Computed values

| Compound | Symmetry | Case | Method | Remark | Average volume per atom [Å^3/atom] | measured |
|---|---|---|---|---|---|---|
| InGa2PAs2 | Imm2, orthorhombic | - | DFT-r2SCAN | - | 23.6 | - |
| WAl5 | P6322, hexagonal | - | DFT-PBE | - | 15.5 | - |
| NaTlZn2F6 | Pmm2 | at 5 GPa | WC | - | 12.6 | - |
| AuIn4 | Ccce | - | DFT-PBE | - | 26.0 | - |
| rock-salt GeS | Fm-3m, cubic | - | DFT (LDA) | - | 19.0 | GeS (Pnma): volume = 20.48 Å³/atom (diffraction) |
| monoclinic CuF2 | P21/c, monoclinic | -4.5% uniaxial strain along [001] | DFT-PBE | not the ground state | 11.9 | unstrained CuF2 (P21/c): volume = 11.45 Å³/atom (diffraction) |
| hcp Cd | P63/mmc | - | DFT-PBEsol | doubtful: the k-mesh, or the interpolation on it, may be too coarse | 20.7 | volume = 21.59 Å³/atom (diffraction) |
| forsterite (Mg2SiO4) | Pnma, orthorhombic | -0.8% uniaxial strain along [100] | SevenNet-0 (machine-learned potential) | - | 10.7 | unstrained Mg2SiO4 (Pnma): volume = 10.37 Å³/atom (295 K, diffraction) |
| B2NSb | P-6m2, hexagonal | - | DFT (LDA) | - | 14.5 | - |
| Ni9Pt2Pd | P4/mmm, tetragonal | - | MACE-MPA-0 (machine-learned potential) | - | 12.2 | - |
| TiO2 | Pca21 | at 7.5 GPa | Buckingham (force field) | doubtful: this method may have relaxed the cell to another structure than the given one | 9.1 | TiO2 (P42/mnm) at ambient pressure: volume = 10.39 Å³/atom (diffraction) |
| LiPF6 | R-3, rhombohedral | - | DFT-PBEsol | - | 10.6 | - |
| ordered In0.4Al0.6P0.2Sb0.8 | R3m, rhombohedral | - | rSCAN | - | 29.7 | - |
| SnSi3C4 | P3m1 | +0.75% biaxial strain in the (0001) plane | DFT (LDA) | - | 11.6 | - |
| SiC7 | P-43m | -1% biaxial strain in the (001) plane | PET-MAD-S 1.6 (machine-learned potential) | - | 6.8 | - |
| HfZrO4 | Pmmn | at 8 GPa | MACE-MPA-0+D3(BJ) (machine-learned potential) | - | 10.9 | - |